Relaxed structures from a DFT study of Mo on Zn's site in ZnS (F-43m)

They can include metastable forms and reference structures, such as a clean host or a free molecule. Learned potentials proposed many of the starting structures, and made any amorphous part.

A periodic cell (MoS64Zn63, charge +2, atomic moments summing to 1.7 μB), relaxed in r2SCAN:
128
Lattice="-10.7802 0 10.7802 0 10.7802 10.7802 -10.7802 10.7802 0" pbc="T T T"
Zn -5.39 5.391 0.009
Zn -2.761 2.763 0.069
Zn -8.019 8.023 0.064
Zn -5.406 2.709 2.704
Zn -8.076 5.382 2.704
Zn -2.707 5.408 2.705
Zn -5.378 8.077 2.705
Zn -2.766 0.071 2.764
Zn -0.069 2.764 2.76
Zn -10.717 8.023 2.76
Zn -8.025 10.72 2.755
S -4.042 4.042 4.041
S -6.737 6.737 4.042
S -9.435 9.436 4.056
S -12.125 12.125 4.058
Zn -5.391 0.012 5.389
Zn -8.076 2.709 5.374
Zn -2.705 2.709 5.403
Zn -10.771 5.391 5.39
Zn -5.39 5.391 5.39
Zn -0.01 5.391 5.389
Zn -13.472 8.088 5.404
Zn -8.075 8.078 5.401
Zn -2.706 8.078 5.377
Zn -10.78 10.782 5.423
Zn -5.39 10.773 5.389
Zn -8.087 13.473 5.403
S -6.739 4.042 6.738
S -9.435 6.738 6.735
S -4.043 6.737 6.737
S -12.129 9.43 6.742
S -6.737 9.434 6.736
S -14.823 12.125 6.736
S -9.431 12.129 6.742
S -12.125 14.824 6.737
Zn -8.015 0.072 8.014
Zn -10.712 2.762 8.02
Zn -0.066 8.021 8.017
Zn -2.757 10.718 8.023
Zn -5.375 2.709 8.074
Zn -13.473 5.404 8.087
Zn -8.075 5.408 8.072
Zn -2.705 5.381 8.074
Zn -16.156 8.088 8.088
Zn -10.777 8.089 8.087
Zn -5.404 8.078 8.073
Zn -13.473 10.786 8.087
Zn -8.088 10.777 8.087
Zn -10.785 13.474 8.087
Zn -5.403 13.474 8.086
Zn -8.088 16.158 8.087
S -9.434 4.059 9.433
S -12.129 6.742 9.431
S -6.736 6.737 9.434
S -14.818 9.43 9.431
S -9.433 9.432 9.432
S -4.058 9.436 9.434
S -17.501 12.126 9.434
S -12.127 12.126 9.433
S -6.743 12.129 9.43
S -14.822 14.824 9.434
S -9.431 14.817 9.431
S -12.124 17.504 9.435
Zn -8.019 2.764 10.71
Zn -2.763 8.021 10.713
Zn -10.78 5.426 10.78
Zn -5.391 5.391 10.77
Zn -13.473 8.089 10.784
Zn -8.088 8.09 10.775
Zn -16.137 10.782 10.78
Zn -10.78 10.781 10.78
Zn -5.424 10.782 10.78
Zn -13.473 13.474 10.775
Zn -8.088 13.474 10.784
Zn -10.78 16.139 10.78
Mo -10.777 21.54 10.782
S -12.126 4.059 12.126
S -14.825 6.737 12.125
S -9.431 6.742 12.129
S -17.503 9.436 12.125
S -12.128 9.432 12.127
S -6.743 9.43 12.129
S -20.234 12.117 12.105
S -14.817 12.129 12.129
S -9.433 12.126 12.127
S -4.059 12.126 12.125
S -17.517 14.822 12.135
S -12.129 14.817 12.129
S -6.738 14.825 12.125
S -14.824 17.515 12.134
S -9.436 17.504 12.124
S -12.125 20.223 12.121
Zn -8.088 5.405 13.472
Zn -10.784 8.089 13.472
Zn -5.405 8.089 13.471
Zn -13.473 10.777 13.472
Zn -8.088 10.786 13.472
Zn -16.157 13.473 13.473
Zn -10.776 13.474 13.472
Zn -13.473 16.158 13.472
S -12.126 6.737 14.824
S -14.824 9.434 14.823
S -9.431 9.43 14.817
S -17.519 12.133 14.821
S -12.13 12.129 14.817
S -6.737 12.126 14.823
S -20.205 14.822 14.824
S -14.823 14.822 14.823
S -9.435 14.825 14.822
S -17.517 17.516 14.823
S -12.134 17.516 14.823
S -14.825 20.204 14.825
Zn -10.78 10.782 16.136
Zn -8.088 8.088 16.155
Zn -13.474 13.473 16.157
Zn -16.17 16.171 16.17
S -12.126 9.436 17.502
S -14.822 12.133 17.519
S -9.435 12.126 17.501
S -17.517 14.822 17.517
S -12.135 14.821 17.517
S -20.206 17.515 17.517
S -14.823 17.516 17.517
S -17.516 20.204 17.515
S -12.105 12.111 20.237
S -14.823 14.821 20.205
S -17.517 17.516 20.206
S -20.218 20.223 20.216

A periodic cell (MoS64Zn63, atomic moments summing to 3.2 μB), relaxed in r2SCAN:
128
Lattice="-10.7802 0 10.7802 0 10.7802 10.7802 -10.7802 10.7802 0" pbc="T T T"
Zn -5.392 5.391 0
Zn -8.075 5.373 2.7
Zn -2.702 5.397 2.697
Zn -10.745 8.037 2.735
Zn -5.395 8.089 2.692
S -4.043 4.039 4.042
S -6.737 6.734 4.043
S -9.424 9.432 4.047
S -12.125 12.126 4.039
Zn -5.39 -0.002 5.39
Zn -8.082 2.691 5.391
Zn -2.699 2.691 5.389
Zn -10.775 5.391 5.389
Zn -5.391 5.389 5.39
Zn -0.006 5.391 5.391
Zn -13.472 8.085 5.39
Zn -8.081 8.086 5.393
Zn -2.701 8.085 5.386
Zn -10.778 10.781 5.389
Zn -8.082 13.476 5.394
S -6.737 4.038 6.739
S -9.431 6.737 6.737
S -4.044 6.734 6.738
S -12.127 9.433 6.737
S -6.732 9.429 6.738
S -14.827 12.124 6.739
S -9.432 12.124 6.738
S -12.13 14.815 6.734
Zn -10.773 2.752 8.044
Zn -0.037 8.037 8.044
Zn -13.479 5.399 8.081
Zn -8.08 5.397 8.083
Zn -2.707 5.373 8.08
Zn -16.171 8.085 8.088
Zn -10.78 8.086 8.083
Zn -5.386 8.089 8.088
Zn -13.476 10.781 8.085
Zn -8.083 10.778 8.084
Zn -16.181 13.466 8.089
Zn -10.78 13.475 8.084
Zn -5.393 13.476 8.082
Zn -8.085 16.169 8.084
S -9.43 4.057 9.43
S -12.13 6.741 9.431
S -6.733 6.738 9.433
S -14.825 9.434 9.434
S -9.432 9.431 9.433
S -4.03 9.432 9.433
S -17.539 12.122 9.442
S -12.127 12.125 9.433
S -6.736 12.124 9.433
S -14.832 14.812 9.434
S -9.431 14.818 9.432
S -12.138 17.49 9.425
Mo -10.777 0.02 10.781
Zn -13.49 2.737 10.772
Zn -8.071 2.737 10.787
Zn -10.781 5.4 10.78
Zn -5.389 5.391 10.78
Zn -13.478 8.087 10.781
Zn -8.082 8.086 10.78
Zn -16.176 10.78 10.783
Zn -10.78 10.78 10.78
Zn -5.385 10.78 10.778
Zn -13.477 13.474 10.781
Zn -8.084 13.474 10.78
Zn -10.78 16.163 10.78
Zn -13.484 18.836 10.769
Zn -8.077 18.835 10.79
S -12.131 4.058 12.13
S -14.828 6.738 12.128
S -9.431 6.74 12.129
S -17.531 9.432 12.127
S -12.128 9.43 12.128
S -6.735 9.434 12.127
S -14.824 12.123 12.128
S -9.433 12.125 12.128
S -4.022 12.122 12.119
S -17.502 14.84 12.139
S -12.129 14.818 12.129
S -6.728 14.812 12.127
S -14.83 17.507 12.131
S -9.423 17.49 12.135
S -20.147 12.237 12.23
S -12.119 20.113 12.161
Zn -10.79 2.754 13.516
Zn -8.082 5.399 13.48
Zn -10.781 8.086 13.478
Zn -5.389 8.086 13.473
Zn -18.851 10.793 13.495
Zn -13.478 10.778 13.477
Zn -8.085 10.781 13.475
Zn -16.168 13.476 13.478
Zn -10.781 13.475 13.476
Zn -5.38 13.466 13.472
Zn -13.476 16.169 13.476
Zn -13.461 21.547 13.468
S -12.13 6.737 14.824
S -14.829 9.43 14.823
S -9.433 9.433 14.824
S -17.502 12.136 14.84
S -12.129 12.124 14.823
S -6.734 12.123 14.822
S -20.201 14.847 14.847
S -14.823 14.824 14.822
S -9.431 14.815 14.827
S -17.513 17.525 14.826
S -12.13 17.5 14.837
S -14.818 20.212 14.82
Zn -8.089 8.084 16.17
Zn -16.171 10.783 16.17
Zn -10.783 10.781 16.171
Zn -13.479 13.476 16.167
Zn -16.171 16.171 16.17
S -12.137 9.432 17.513
S -14.839 12.136 17.502
S -9.436 12.126 17.522
S -17.517 14.824 17.519
S -12.14 14.847 17.494
S -20.211 17.5 17.503
S -14.827 17.525 17.515
S -17.522 20.212 17.521
Zn -13.49 10.793 18.846
Zn -18.881 21.547 18.872
S -12.194 12.235 20.113
S -14.839 14.84 20.202
S -17.511 17.507 20.21
S -20.221 20.11 20.178

A periodic cell (MoS64Zn63, charge -2, atomic moments summing to 3.2 μB), relaxed in r2SCAN:
128
Lattice="-10.7802 0 10.7802 0 10.7802 10.7802 -10.7802 10.7802 0" pbc="T T T"
Zn -5.398 2.697 2.705
Zn -8.019 10.734 2.792
Zn -10.799 13.504 2.752
S -4.042 4.051 4.043
S -6.735 6.736 4.04
S -9.438 9.408 4.068
S -12.151 12.127 4.067
Zn -8.093 2.704 5.392
Zn -2.703 2.696 5.399
Zn -5.393 5.39 5.393
Zn -8.091 8.079 5.396
Zn -10.783 10.782 5.388
S -6.737 4.052 6.739
S -4.038 6.736 6.735
S -9.446 6.75 6.714
S -12.131 9.428 6.739
S -6.737 9.431 6.739
S -14.826 12.128 6.738
S -9.431 12.13 6.737
S -12.13 14.829 6.743
Zn -2.795 10.733 8.017
Zn -5.391 2.706 8.094
Zn -8.069 5.455 8.071
Zn -10.782 8.075 8.087
Zn -5.396 8.078 8.092
Zn -13.478 10.779 8.082
Zn -8.085 10.782 8.086
Zn -10.78 13.479 8.084
Zn -13.475 16.178 8.1
Zn -10.384 2.187 8.606
S -9.411 4.209 9.414
S -12.145 6.744 9.429
S -6.713 6.751 9.448
S -14.822 9.427 9.43
S -9.433 9.432 9.435
S -4.067 9.407 9.439
S -17.473 12.075 9.377
S -12.129 12.129 9.433
S -6.735 12.13 9.433
S -14.821 14.83 9.437
S -9.429 14.827 9.43
S -12.124 17.524 9.434
Zn -8.625 2.175 10.366
Mo -10.68 0.387 10.678
Zn -16.179 5.406 10.775
Zn -10.776 5.415 10.78
Zn -13.476 8.086 10.772
Zn -8.087 8.075 10.783
Zn -16.171 10.789 10.783
Zn -10.78 10.782 10.781
Zn -5.388 10.781 10.783
Zn -13.486 13.479 10.784
Zn -8.084 13.478 10.78
Zn -2.752 13.503 10.802
Zn -16.212 16.129 10.836
Zn -10.781 16.18 10.781
Zn -13.45 18.894 10.81
S -17.571 14.748 12.048
S -12.123 4.041 12.125
S -14.82 6.739 12.133
S -9.426 6.745 12.148
S -17.512 9.427 12.131
S -12.127 9.433 12.129
S -6.736 9.427 12.133
S -14.824 12.131 12.133
S -9.432 12.128 12.132
S -12.126 14.823 12.127
S -6.742 14.827 12.13
S -14.814 17.511 12.119
S -9.432 17.524 12.126
S -12.094 20.248 12.097
S -4.066 12.126 12.153
S -20.093 12.186 12.439
Zn -16.216 13.532 13.431
Zn -18.817 16.104 13.411
Zn -13.439 21.545 13.44
Zn -13.464 5.386 13.464
Zn -16.169 8.088 13.472
Zn -10.771 8.086 13.477
Zn -13.476 10.795 13.475
Zn -8.081 10.778 13.479
Zn -10.783 13.48 13.486
Zn -13.484 16.173 13.486
Zn -8.099 16.177 13.475
Zn -16.159 18.85 13.472
Zn -10.809 18.893 13.453
S -12.132 6.738 14.821
S -14.82 9.432 14.82
S -9.428 9.427 14.823
S -12.132 12.13 14.825
S -6.736 12.127 14.828
S -14.812 14.806 14.817
S -9.435 14.829 14.822
S -17.511 17.493 14.801
S -12.117 17.509 14.819
S -14.801 20.203 14.804
S -17.479 12.147 14.854
S -20.208 14.864 14.851
Zn -18.849 18.838 16.145
Zn -16.144 21.549 16.145
Zn -10.774 5.407 16.18
Zn -13.472 8.088 16.168
Zn -16.17 10.79 16.169
Zn -10.783 10.788 16.17
Zn -18.865 13.486 16.158
Zn -13.428 13.53 16.218
Zn -10.834 16.126 16.214
Zn -16.15 16.165 16.153
Zn -13.47 18.849 16.16
S -12.131 9.426 17.513
S -14.854 12.147 17.479
S -9.375 12.072 17.47
S -17.514 14.828 17.514
S -20.208 17.518 17.514
S -14.794 17.49 17.515
S -17.456 20.155 17.46
S -12.043 14.743 17.577
Zn -13.408 16.1 18.822
Zn -18.814 21.481 18.815
Zn -16.159 13.486 18.865
Zn -18.857 16.178 18.857
Zn -16.141 18.835 18.851
Zn -21.543 18.879 18.876
S -12.443 12.182 20.095
S -14.851 14.861 20.21
S -17.512 17.517 20.209
S -20.16 20.167 20.161
Zn -18.876 18.878 21.543

A periodic cell (MoS64Zn63, charge -1, atomic moments summing to 0.7 μB), relaxed in r2SCAN:
128
Lattice="-10.7802 0 10.7802 0 10.7802 10.7802 -10.7802 10.7802 0" pbc="T T T"
S -4.04 4.035 4.042
S -6.737 6.729 4.044
S -9.425 9.425 4.05
S -12.129 12.125 4.04
Zn -5.39 5.385 5.39
Zn -8.09 8.084 5.389
Zn -2.689 8.082 5.391
Zn -10.778 10.778 5.375
Zn -5.394 10.782 5.387
Zn -13.466 13.467 5.384
S -6.738 4.035 6.74
S -9.431 6.726 6.74
S -4.042 6.729 6.739
S -12.125 9.429 6.739
S -6.734 9.426 6.738
S -14.822 12.125 6.738
S -9.433 12.122 6.738
S -12.126 14.821 6.739
Zn -2.734 10.763 8.045
Zn -8.096 5.371 8.098
Zn -10.78 8.079 8.082
Zn -5.388 8.083 8.091
Zn -13.477 10.776 8.084
Zn -8.081 10.78 8.082
Zn -16.177 13.467 8.095
Zn -10.777 13.476 8.084
Zn -13.465 16.178 8.096
S -9.429 4.017 9.439
S -12.123 6.73 9.438
S -6.738 6.726 9.433
S -14.823 9.429 9.436
S -9.431 9.428 9.433
S -4.047 9.421 9.432
S -17.521 12.124 9.432
S -12.127 12.123 9.434
S -6.735 12.122 9.434
S -14.822 14.821 9.434
S -9.433 14.82 9.435
S -12.126 17.522 9.434
Mo -10.844 0.134 10.719
Zn -10.78 5.363 10.78
Zn -13.479 8.079 10.781
Zn -8.082 8.079 10.78
Zn -16.187 10.778 10.783
Zn -10.78 10.778 10.781
Zn -5.374 10.779 10.78
Zn -18.862 13.453 10.823
Zn -13.477 13.476 10.783
Zn -8.082 13.477 10.779
Zn -16.166 16.171 10.79
Zn -10.779 16.188 10.782
Zn -13.449 18.889 10.81
S -12.122 4.017 12.131
S -14.821 6.726 12.13
S -9.436 6.731 12.124
S -17.513 9.425 12.136
S -12.127 9.428 12.129
S -6.737 9.429 12.126
S -14.823 12.122 12.128
S -9.432 12.123 12.129
S -4.038 12.123 12.133
S -17.507 14.83 12.137
S -12.126 14.82 12.128
S -6.736 14.822 12.128
S -14.824 17.515 12.129
S -9.432 17.521 12.129
S -12.09 20.236 12.103
S -20.171 12.108 12.171
Zn -13.463 5.372 13.464
Zn -16.172 8.085 13.471
Zn -10.78 8.079 13.478
Zn -18.846 10.786 13.496
Zn -13.479 10.78 13.479
Zn -8.082 10.777 13.478
Zn -21.518 13.455 13.48
Zn -16.17 13.475 13.481
Zn -10.782 13.477 13.478
Zn -5.384 13.467 13.468
Zn -18.862 16.172 13.478
Zn -13.475 16.176 13.476
Zn -8.094 16.177 13.467
Zn -16.165 18.864 13.477
Zn -10.801 18.888 13.458
Zn -13.449 21.523 13.456
S -12.127 6.725 14.822
S -14.823 9.426 14.826
S -9.434 9.428 14.823
S -17.499 12.137 14.842
S -12.126 12.123 14.825
S -6.736 12.126 14.824
S -20.203 14.83 14.834
S -14.82 14.827 14.82
S -9.433 14.822 14.824
S -17.516 17.519 14.825
S -12.132 17.516 14.824
S -14.825 20.214 14.826
Zn -10.78 10.78 16.185
Zn -18.86 13.475 16.172
Zn -13.48 13.476 16.17
Zn -8.092 13.468 16.176
Zn -21.551 16.171 16.175
Zn -16.17 16.171 16.171
Zn -10.789 16.178 16.161
Zn -18.864 18.864 16.176
Zn -13.476 18.864 16.166
Zn -16.17 21.555 16.171
S -12.128 9.421 17.513
S -14.849 12.136 17.492
S -9.428 12.123 17.522
S -17.52 14.827 17.521
S -12.139 14.843 17.497
S -20.212 17.515 17.517
S -14.825 17.52 17.517
S -17.515 20.215 17.516
Zn -10.798 13.489 18.839
Zn -16.17 13.476 18.861
Zn -18.864 16.176 18.866
Zn -13.479 16.174 18.863
Zn -21.531 18.889 18.891
Zn -16.175 18.864 18.865
Zn -18.886 21.524 18.891
S -12.249 12.201 20.089
S -14.844 14.843 20.203
S -17.518 17.517 20.209
S -20.241 20.239 20.251
Zn -13.501 13.488 21.541
Zn -18.885 18.89 21.54
Zn -16.181 16.179 21.551

A periodic cell (MoS64Zn63, charge +1, atomic moments summing to 2.5 μB), relaxed in r2SCAN:
128
Lattice="-10.7802 0 10.7802 0 10.7802 10.7802 -10.7802 10.7802 0" pbc="T T T"
Zn -5.4 5.395 0.005
Zn -8.059 8.082 0.034
Zn -2.729 0.041 2.731
Zn -5.399 2.7 2.698
Zn -8.085 5.387 2.696
Zn -2.691 5.371 2.692
Zn -10.746 8.082 2.724
Zn -5.367 8.054 2.699
Zn -10.778 13.498 2.748
Zn -7.981 10.715 2.8
S -4.041 4.032 4.043
S -6.737 6.727 4.044
S -9.422 9.424 4.074
S -12.118 12.123 4.054
Zn -5.39 0.014 5.391
Zn -8.082 2.7 5.38
Zn -10.776 5.394 5.381
Zn -5.39 5.383 5.391
Zn -0.004 5.394 5.399
Zn -13.471 8.088 5.397
Zn -8.081 8.053 5.415
Zn -2.697 8.056 5.371
Zn -10.776 10.779 5.418
Zn -5.391 10.751 5.39
Zn -13.478 13.481 5.402
Zn -8.079 13.472 5.406
S -6.738 4.032 6.74
S -4.042 6.728 6.739
S -12.127 9.426 6.744
S -6.741 9.417 6.745
S -14.818 12.124 6.744
S -9.428 12.127 6.745
S -12.125 14.82 6.745
S -9.438 6.718 6.753
Zn -2.8 10.718 7.98
Zn -8.051 0.042 8.051
Zn -13.477 5.404 8.084
Zn -8.089 5.371 8.091
Zn -16.165 8.088 8.09
Zn -10.778 8.084 8.091
Zn -5.41 8.056 8.085
Zn -0.029 8.084 8.062
Zn -13.47 10.78 8.091
Zn -8.086 10.774 8.088
Zn -16.16 13.481 8.084
Zn -10.781 13.472 8.091
Zn -5.406 13.473 8.079
Zn -13.475 16.169 8.086
Zn -8.09 16.171 8.091
S -9.443 4.003 9.446
S -12.124 6.73 9.437
S -6.751 6.719 9.439
S -14.817 9.426 9.434
S -9.433 9.428 9.434
S -4.067 9.425 9.426
S -17.508 12.123 9.443
S -12.126 12.123 9.435
S -6.743 12.127 9.43
S -14.817 14.82 9.436
S -9.432 14.821 9.434
S -12.122 17.527 9.439
Mo -10.789 0.149 10.772
Zn -10.78 5.391 10.781
Zn -5.382 5.393 10.776
Zn -13.47 8.084 10.783
Zn -8.089 8.084 10.779
Zn -2.717 8.084 10.753
Zn -16.144 10.779 10.785
Zn -10.78 10.778 10.781
Zn -5.415 10.78 10.777
Zn -18.815 13.496 10.784
Zn -13.47 13.472 10.78
Zn -8.09 13.472 10.782
Zn -2.75 13.506 10.779
Zn -10.78 16.16 10.781
S -12.115 4.004 12.118
S -14.808 6.718 12.124
S -9.435 6.73 12.126
S -17.489 9.424 12.139
S -12.127 9.428 12.128
S -6.742 9.427 12.127
S -14.816 12.127 12.133
S -9.434 12.123 12.127
S -4.05 12.123 12.119
S -17.504 14.828 12.143
S -12.127 14.821 12.128
S -6.742 14.819 12.127
S -14.813 17.529 12.126
S -9.436 17.526 12.125
S -12.101 20.253 12.111
S -20.101 12.1 12.242
Zn -8.085 5.402 13.476
Zn -10.782 8.084 13.471
Zn -5.396 8.088 13.472
Zn -13.474 10.774 13.474
Zn -8.089 10.78 13.471
Zn -16.155 13.472 13.482
Zn -10.779 13.472 13.471
Zn -13.47 16.171 13.471
S -12.122 6.719 14.81
S -14.817 9.417 14.82
S -9.433 9.427 14.819
S -12.132 12.127 14.817
S -6.742 12.125 14.819
S -20.197 14.828 14.838
S -14.819 14.834 14.819
S -9.434 14.82 14.819
S -17.517 17.521 14.825
S -12.126 17.529 14.815
S -14.821 20.212 14.822
S -17.485 12.137 14.857
Zn -10.784 10.78 16.145
Zn -8.089 8.088 16.165
Zn -13.483 13.473 16.155
Zn -16.171 16.172 16.17
S -12.135 9.425 17.493
S -14.858 12.138 17.483
S -9.443 12.124 17.51
S -17.522 14.834 17.522
S -12.145 14.833 17.5
S -20.215 17.529 17.528
S -14.825 17.522 17.517
S -17.52 20.213 17.52
Zn -10.781 13.508 18.809
S -12.25 12.122 20.089
S -14.84 14.832 20.197
S -17.527 17.529 20.216
S -20.232 20.253 20.239

A periodic cell (MoS27Zn26, charge -2, atomic moments summing to 3.2 μB), relaxed in r2SCAN with forces of up to 0.11 eV/Å left:
54
Lattice="-8.0852 0 8.0852 0 8.0852 8.0852 -8.0852 8.0852 0" pbc="T T T"
Zn -2.55 2.592 0.08
Zn -0.639 2.021 1.983
Zn -5.387 2.705 2.69
S -4.035 4.055 4.048
S -6.726 6.742 4.034
S -9.504 9.394 4.078
Zn -8.049 2.706 5.378
Zn -5.394 5.407 5.394
Zn -13.489 8.054 5.439
Zn -8.083 8.117 5.366
Zn -10.747 10.812 5.398
S -6.712 4.05 6.746
S -9.416 6.739 6.723
S -4.035 6.739 6.735
S -12.085 9.433 6.716
S -6.723 9.447 6.72
S -9.403 12.157 6.735
Zn -8.064 5.417 8.093
Zn -10.77 8.087 8.085
Zn -5.395 8.104 8.079
Zn -13.402 10.793 8.072
Zn -8.075 10.797 8.076
Zn -10.737 13.509 8.098
Mo -8.108 0.404 8.172
S -9.444 4.174 9.437
S -12.104 6.718 9.427
S -6.706 6.736 9.446
S -9.419 9.439 9.44
S -6.725 12.139 9.432
S -12.091 12.171 9.426
S -4.069 9.406 9.46
S -9.456 14.805 9.458
S -14.512 9.554 9.58
Zn -10.755 5.434 10.801
Zn -13.397 8.067 10.804
Zn -8.072 8.086 10.787
Zn -10.781 10.817 10.788
Zn -13.522 13.397 10.844
Zn -8.103 13.507 10.752
Zn -10.818 16.098 10.807
S -9.391 6.728 12.15
S -6.704 9.425 12.131
S -12.112 9.465 12.135
S -14.892 12.06 12.074
S -9.405 12.15 12.126
S -12.16 14.774 12.167
Zn -10.811 8.062 13.407
Zn -13.487 10.883 13.427
Zn -10.799 13.439 13.509
Zn -16.035 13.461 13.457
S -9.553 9.507 14.588
S -12.09 12.071 14.879
S -14.821 14.831 14.862
Zn -13.456 13.481 16.121

A periodic cell (MoS27Zn26, charge -2, atomic moments summing to 3.2 μB), relaxed in r2SCAN:
54
Lattice="-8.0852 0 8.0852 0 8.0852 8.0852 -8.0852 8.0852 0" pbc="T T T"
Zn -2.685 2.709 0.026
Zn -5.371 2.709 2.707
Zn -8.106 5.426 2.721
Zn -10.716 8.055 2.706
Zn -5.359 8.093 2.775
Zn -8.077 10.804 2.78
S -4.017 4.057 4.064
S -6.717 6.726 4.085
S -9.423 9.435 4.09
Zn -10.751 5.393 5.382
Zn -5.354 5.425 5.433
Zn -13.476 8.088 5.423
Zn -8.062 8.096 5.416
Zn -2.707 8.095 5.395
Zn -10.738 10.814 5.422
Zn -8.078 13.47 5.398
Zn -8.041 2.653 5.479
S -6.719 4.132 6.733
S -12.024 9.409 6.688
S -9.414 6.735 6.77
S -3.998 6.738 6.78
S -6.71 9.449 6.767
S -9.418 12.159 6.776
Zn -6.075 1.979 7.435
Mo -7.853 0.224 7.993
Zn -13.453 5.404 8.106
Zn -8.05 5.403 8.114
Zn -10.764 8.115 8.105
Zn -5.359 8.093 8.109
Zn -8.073 10.809 8.11
Zn -10.781 13.471 8.225
S -12.171 12.072 9.365
S -9.38 14.842 9.443
S -9.409 4.047 9.465
S -6.706 6.741 9.468
S -12.111 6.753 9.459
S -4.013 9.431 9.472
S -9.424 9.455 9.462
S -6.717 12.147 9.464
S -14.715 9.536 9.727
Zn -13.377 13.423 10.746
Zn -10.761 5.409 10.787
Zn -8.069 8.105 10.785
Zn -10.822 10.888 10.762
S -9.418 6.745 12.141
S -6.707 9.433 12.104
S -12.096 14.818 12.121
S -12.089 9.464 12.155
S -9.393 12.112 12.154
S -14.794 12.158 12.154
Zn -13.445 10.813 13.484
S -14.73 14.688 14.747
S -9.569 9.5 14.763
S -12.095 12.142 14.854

A periodic cell (MoS27Zn26, charge +1, atomic moments summing to 2.5 μB), relaxed in r2SCAN:
54
Lattice="-8.0852 0 8.0852 0 8.0852 8.0852 -8.0852 8.0852 0" pbc="T T T"
Zn -5.372 5.391 0.023
Zn -2.727 0.05 2.717
Zn -2.683 5.347 2.676
Zn -8.056 5.391 2.719
Zn -5.297 8.006 2.792
Zn -8.085 10.814 2.751
S -4.043 4.016 4.029
S -6.729 6.714 4.074
S -9.425 9.43 4.05
Zn -2.762 8.005 5.321
Zn -5.366 0.047 5.356
Zn -2.695 2.702 5.39
Zn -5.393 5.339 5.397
Zn -10.774 5.404 5.396
Zn -0.032 5.391 5.373
Zn -8.083 8.085 5.4
Zn -5.396 10.778 5.4
S -9.422 6.723 6.74
S -4.071 6.713 6.734
S -12.117 9.426 6.745
S -6.745 9.432 6.735
S -9.435 12.137 6.738
S -6.748 3.997 6.75
Mo -8.065 0.128 8.1
Zn -8.084 5.381 8.084
Zn -2.709 5.395 8.062
Zn -10.766 8.078 8.083
Zn -5.41 8.085 8.075
Zn -13.425 10.804 8.087
Zn -8.092 10.784 8.077
Zn -2.738 10.796 8.084
S -9.417 3.994 9.418
S -12.103 6.719 9.438
S -6.745 6.726 9.422
S -9.439 9.436 9.422
S -4.061 9.428 9.419
S -12.11 12.143 9.447
S -6.752 12.138 9.418
S -9.414 14.858 9.425
S -14.705 9.419 9.56
Zn -5.398 5.41 10.771
Zn -8.1 8.084 10.75
Zn -10.769 10.78 10.778
Zn -5.407 10.791 10.763
S -9.435 6.716 12.097
S -6.752 9.421 12.105
S -12.116 9.452 12.142
S -14.806 12.148 12.146
S -9.438 12.14 12.122
S -12.126 14.829 12.126
Zn -8.075 10.794 13.427
S -9.527 9.409 14.723
S -12.138 12.14 14.814
S -14.832 14.853 14.833

A periodic cell (MoS27Zn26, charge +3, net moment 1 μB), relaxed in HSE06:
54
Lattice="-8.0852 0 8.0852 0 8.0852 8.0852 -8.0852 8.0852 0" pbc="T T T"
Zn -2.769 2.78 0.112
Zn -5.303 5.309 0.096
Zn -5.389 2.707 2.703
Zn -2.699 5.39 2.705
Zn -2.778 0.101 2.785
Zn -0.11 2.807 2.807
Zn -7.994 5.312 2.78
Zn -5.303 7.991 2.785
S -4.041 4.04 4.044
S -6.75 6.747 4.057
S -9.415 9.42 4.063
Zn -5.308 0.102 5.302
Zn -7.97 2.812 5.272
Zn -0.093 5.31 5.302
Zn -2.786 7.986 5.295
Zn -2.694 2.706 5.383
Zn -10.765 5.417 5.418
Zn -5.386 5.39 5.379
Zn -8.081 8.09 5.433
Zn -5.403 10.764 5.421
S -6.754 4.063 6.742
S -9.432 6.741 6.741
S -4.062 6.746 6.741
S -12.109 9.423 6.741
S -6.736 9.431 6.744
S -9.418 12.112 6.744
Zn -5.317 2.778 7.977
Zn -2.781 5.31 7.988
Zn -8.086 5.438 8.085
Zn -10.748 8.091 8.085
Zn -5.424 8.091 8.085
Zn -8.085 10.751 8.085
Mo -8.078 16.124 8.093
S -14.866 9.371 9.342
S -9.415 4.062 9.43
S -12.107 6.745 9.431
S -6.737 6.741 9.43
S -9.433 9.432 9.427
S -4.06 9.423 9.431
S -12.137 12.12 9.442
S -6.749 12.112 9.428
S -9.446 14.864 9.373
Zn -8.09 8.091 10.736
Zn -10.768 10.764 10.748
Zn -5.406 5.417 10.753
S -9.418 6.748 12.114
S -6.753 9.421 12.108
S -12.126 9.458 12.128
S -14.788 12.129 12.135
S -9.466 12.13 12.121
S -12.128 14.803 12.129
S -12.116 12.119 14.814
S -9.38 9.357 14.929
S -14.813 14.862 14.884

A periodic cell (MoS27Zn26, charge +2, net moment 2 μB), relaxed in HSE06 with forces of up to 0.15 eV/Å left:
54
Lattice="-8.0852 0 8.0852 0 8.0852 8.0852 -8.0852 8.0852 0" pbc="T T T"
Zn -2.744 2.752 0.07
Zn -5.326 5.335 0.06
Zn -5.387 2.709 2.699
Zn -0.067 2.755 2.746
Zn -2.701 5.393 2.701
Zn -5.335 8.033 2.749
Zn -2.756 0.074 2.755
Zn -8.026 5.334 2.759
S -4.042 4.043 4.043
S -6.742 6.744 4.052
S -9.426 9.429 4.055
Zn -5.329 0.075 5.329
Zn -8.018 2.752 5.341
Zn -0.06 5.336 5.326
Zn -2.747 8.031 5.338
Zn -2.698 2.708 5.386
Zn -10.763 5.41 5.408
Zn -5.385 5.393 5.383
Zn -8.085 8.092 5.412
Zn -5.405 10.769 5.406
S -6.742 4.058 6.742
S -9.43 6.742 6.74
S -4.053 6.744 6.741
S -12.113 9.429 6.743
S -6.741 9.432 6.741
S -9.427 12.121 6.743
Zn -5.339 2.754 8.016
Zn -2.759 5.336 8.023
Zn -8.085 5.422 8.085
Zn -10.758 8.092 8.086
Zn -5.414 8.092 8.084
Zn -8.085 10.768 8.085
Mo -8.078 16.12 8.092
S -9.427 4.058 9.429
S -12.117 6.744 9.43
S -6.739 6.742 9.431
S -14.849 9.415 9.403
S -9.429 9.432 9.43
S -4.056 9.429 9.428
S -12.132 12.12 9.447
S -6.742 12.121 9.428
S -9.442 14.822 9.438
Zn -5.407 5.411 10.762
Zn -8.087 8.092 10.757
Zn -10.765 10.769 10.765
S -9.428 6.744 12.118
S -6.743 9.429 12.115
S -12.126 9.451 12.13
S -14.806 12.12 12.123
S -9.448 12.119 12.135
S -12.127 14.808 12.129
S -12.12 12.119 14.809
S -14.814 14.822 14.817
S -9.397 9.405 14.862
